crystal  space group  case  theory  result  experimental value
Zr₂SiGe₃N₈  Cm, monoclinic  -  DFT-PBEsol  Zr-site bond distance averaged over the first neighbor shell 2.107 angstrom  -
InScN₂  P4/mmm, tetragonal  -  DFT (LDA)  computed Eg^dir 0.729 eV  -
V₂ZnO₆  C2, monoclinic  pressure: 20 GPa  DFT (LDA)  computed energy band gap 1.83 eV  V2ZnO6 (C2): optical gap = 2.09 eV (from a Tauc plot for an indirect gap, at an unstated temperature, by diffuse reflectance, on a powder)
SnMgGe₂O₄  I4mm, tetragonal  -  DFT (LDA)  directionally averaged hole effective mass (harmonic mean) 0.865 m_e  -